{"formula": "GeZr2O6", "sg": "C222", "xc": "r²SCAN", "E_f [eV atom⁻¹]": -2.9}
{"formula": "rhombohedral hafnium zirconium chromium fluoride HfZr2CrF12", "sg": "R-3m", "xc": "GGA-PBEsol", "atomic volume [Å³/atom]": 18}
{"formula": "trigonal magnesium indium hafnium oxide MgIn2HfO6", "sg": "P-3m1", "case": "+2.25% uniaxial deformation along [11-20]", "xc": "r²SCAN+D3(BJ)-ATM", "direction-averaged optical dielectric constant": 4.346, "directionally averaged long-wavelength refractive index": 2.085}
{"formula": "MgZn2O3", "sg": "P3m1", "case": "-3% biaxial strain in the (10-10) plane", "xc": "GGA-PBEsol", "atomic volume [Å³/atom]": 12}
{"formula": "CdZnO2", "sg": "P-4m2", "xc": "GGA-PBEsol", "atomic volume [Å³/atom]": 14}
{"formula": "triclinic Zn4S2SeTe", "sg": "P1", "case": "P1 ordering, 58% unlike pairs", "xc": "GGA-PBEsol", "remark": "doubtful: it includes the strain energy of another functional's geometry", "E_f [eV atom⁻¹]": -0.6}
{"formula": "orthorhombic silver copper sulfide AgCuS", "sg": "Cmcm", "case": "+3% equibiaxial strain in (001)", "xc": "GGA-PBEsol", "remark": "doubtful: it relaxed to a cell whose proportions differ from the given one's by over 8%; without LO-TO splitting", "maximum zone-center phonon frequency (no LO-TO splitting) [cm⁻¹]": 271}
{"formula": "cubic MnNi3 intermetallic", "sg": "Pm-3m", "case": "+1.6% equibiaxial strain in (110)", "lab value": "unstrained MnNi3 (Pm-3m): volume = 11.60 Å³/atom (diffraction)", "xc": "MACE-MPA-0 (machine-learned potential)", "atomic volume [Å³/atom]": 12}
{"formula": "monoclinic Sc2GeSnO7", "sg": "Cm", "xc": "mBJ", "remark": "doubtful", "harmonic mean of the directional hole effective masses [m0]": 6.258}
{"formula": "tetragonal strontium titanium iridium oxide Sr2TiIrO6", "sg": "I4/m", "xc": "GGA-PBEsol", "ΘD (elastic) [K]": 514.6}
{"formula": "ZnMn2O4", "sg": "Imma", "case": "-1% biaxial strain in the (001) plane", "xc": "MS2", "largest on-site spin moment [μB]": 4.185}
{"formula": "2H-SnS2", "sg": "P-3m1", "lab value": "smallest direct gap = 2.88 eV (CdI2 type (C6), direct transition, optical absorption)", "xc": "rVV10", "calculated direct gap Eg,dir [eV]": 1.155}
{"formula": "trigonal molybdenum carbide MoC", "sg": "P3m1", "case": "+1.5% equibiaxial strain in (0001)", "lab value": "unstrained MoC (hexagonal): density = 9.06 g/cm³", "xc": "DFT-LDA", "unit cell dimension a [Å]": 3.558, "unit cell dimension c [Å]": 21.24, "mass density [g/cm^3]": 7.701, "⟨dNN⟩ [Å]": 2.051, "minimum distance from C to its nearest neighbors [Å]": 2.033, "first-shell C bond distance (max.) [Å]": 2.181}
{"formula": "tetragonal strontium titanium hafnium oxide Sr3Ti2HfO9", "sg": "P4/mmm", "case": "+1.5% equibiaxial strain in (001)", "xc": "GGA-PBE", "atomic volume [Å³/atom]": 13}
{"formula": "Ru4RhCoAl6", "sg": "P4mm", "case": "+2.25% biaxial strain in the (001) plane, other dimensions held", "xc": "GGA-PBE", "remark": "doubtful", "density of states within about 0.4 eV of the Fermi energy [states/eV per atom]": 0.577}
{"formula": "zirconium titanium tin selenide ZrTiSnSe6", "case": "free-standing 2D crystal, in-plane εxx = εyy = +1.2%", "xc": "GGA-PBE", "electron affinity (EA) [eV]": 5.4}
{"formula": "tetragonal hafnium tungsten oxide HfWO4", "sg": "P4/mmm", "case": "+1% equibiaxial strain in (110)", "xc": "PET-MAD-S 1.6 (machine-learned potential)", "total energy per atom referenced to zero strain [meV per atom]": 4.003, "direction-averaged in-plane stress σip (positive for tension) [GPa]": 6.193}
{"formula": "rhombohedral AgBiSe2", "sg": "R-3m", "case": "+1.2% uniaxial strain along [11-20]", "lab value": "unstrained AgBiSe2 (P-3m1): band gap = 0.6 eV (at an unstated temperature)", "xc": "SCAN", "remark": "doubtful: the gap is so narrow that the bands may be crossed or inverted", "calculated band-gap energy [eV]": 0.1}
{"formula": "SrTiO3", "sg": "P63/mmc", "case": "+3.6% biaxial strain in the (0001) plane", "lab value": "unstrained SrTiO3 (Pm-3m): volume = 11.85 Å³/atom (diffraction)", "xc": "GGA-PBEsol", "atomic volume [Å³/atom]": 13}
{"formula": "monoclinic SrScGa8 intermetallic", "sg": "C2/m", "xc": "PET-OMat-S (machine-learned potential)", "VRH shear modulus G [GPa]": 20.46, "E_Hill [GPa]": 54.61, "Poisson's ratio νH in the Hill approximation": 0.334, "polycrystalline longitudinal sound velocity [km s⁻¹]": 3.821, "transverse sound velocity vt of the polycrystalline aggregate [km s⁻¹]": 1.907, "ΘD (elastic) [K]": 233.2}
{"formula": "rhombohedral PbSi5N8", "sg": "R-3m", "case": "+4.5% equibiaxial strain in (0001)", "xc": "PET-OMat-S (machine-learned potential)", "total energy per atom referenced to zero strain [meV per atom]": 65.01, "direction-averaged in-plane stress σip (positive for tension) [GPa]": 22.15}
{"formula": "CdZn3S3Se", "sg": "Cm", "case": "+1.6% biaxial strain in the (001) plane", "xc": "GGA-PBE", "calculated band-gap energy [eV]": 1.4}
{"formula": "Mg6S3SeTe2", "sg": "P3m1", "xc": "PET-OMat-S (machine-learned potential)", "atomic volume [Å³/atom]": 27}
{"formula": "orthorhombic tin hafnium oxide SnHfO4", "sg": "Cmmm", "xc": "GW (G0W0 from PBE)", "calculated band-gap energy [eV]": 3.7}